First-principles data

r2SCAN meta-GGA run on double perovskite La₂MgTiO₆ finished: computed minimum direct band gap = 3.68 eV
HSE06 hybrid DFT run on PbSnS₂ (P2₁/m) finished: computed minimum direct band gap = 1.54 eV
r2SCAN meta-GGA run on NaMoF6 (Fm-3m) finished: computed minimum direct band gap = 0.62 eV
r2SCAN meta-GGA run on NaLuF₄ (P1) finished: computed minimum direct band gap = 7.95 eV
r2SCAN meta-GGA run on Ba₂BiF (I4/mmm) finished: computed minimum direct band gap = 0.57 eV
HSE06 hybrid DFT run on defect chalcopyrite CdIn₂Te₄ (I4̄) finished: computed minimum direct band gap = 1.67 eV [experimental value: smallest direct gap 1.25 eV (293 K, unpolarized, optical absorption)]
HSE06 hybrid DFT run on Be₁₁C₄N₂ (C2/m) finished: computed minimum direct band gap = 2.57 eV
HSE06 hybrid DFT run on Na₂PdTe₂ (Immm) finished: computed minimum direct band gap = 1.42 eV, mass per unit volume = 4.92 g/cm^3
HSE06 hybrid DFT run on ZnVO₃ (Cmcm) finished: computed minimum direct band gap = 4.02 eV
HSE06 hybrid DFT run on LuAgSe₂ (P2₁2₁2₁) finished: computed minimum direct band gap = 2.08 eV
HSE06 hybrid DFT run on Ca2BeP2 (Pnma) finished: computed minimum direct band gap = 0.93 eV
HSE06 hybrid DFT run on Cu₃VO₄ (C2/c) finished: computed minimum direct band gap = 1.58 eV [experimental value: Cu3VO4 (I-42m): optical gap 1.17 eV (roughly, at an unstated temperature, by diffuse reflectance, on a powder)]
HSE06 hybrid DFT run on Ra₂PdUO₆ (I4/m) finished: computed minimum direct band gap = 2.80 eV
HSE06 hybrid DFT run on NbI3 (C2/m) finished: computed minimum direct band gap = 1.06 eV
HSE06 hybrid DFT run on CaC₂ (P3₁21) finished: computed minimum direct band gap = 4.00 eV
r2SCANh run on HgAs₂O₆ (P3̄1m) finished: computed minimum direct band gap = 3.29 eV, mass per unit volume = 7.25 g/cm^3, energy relative to competing phases = -57 meV per atom
HSE06 hybrid DFT run on Cu2GaAlSe4 (I-4) finished: computed minimum direct band gap = 1.83 eV
HSE06 hybrid DFT run on Cs₂NaTiF₆ (Fm3̄m) finished: computed minimum direct band gap = 3.32 eV
HSE06 hybrid DFT run on Cs₂AgAuS₂ (Pmma) finished: computed minimum direct band gap = 2.81 eV
DFT (PBE) run on LiFeF3 (P-1) finished: computed minimum direct band gap = 0.77 eV
HSE06 hybrid DFT run on MoSi₂N₄ (P6₃/mmc) finished: computed minimum direct band gap = 2.60 eV
r2SCANh run on chalcopyrite CdGeP₂ finished: computed minimum direct band gap = 1.79 eV, mass per unit volume = 4.59 g/cm^3 [experimental value: band gap 1.8 eV, density 4.48 g/cm³ (chalcopyrite)]
HSE06 hybrid DFT run on LiCr₂BO₈ (P4̄) finished: computed minimum direct band gap = 4.11 eV
HSE06 hybrid DFT run on Na₃LaI₃Br₃ (R3) finished: computed minimum direct band gap = 4.76 eV